DFT results

Experiment gives ZrAs (P63/mmc) a volume of 20.16 Å³/atom (diffraction). We ran PBEsol on TiP-type zirconium monoarsenide in #194 and found that its volume per atom is 19.9 Å3/atom.
When Ba₄HfZr₃O₁₂ in #229 is calculated with PBE, the calculated lowest direct bandgap is 3.220 eV.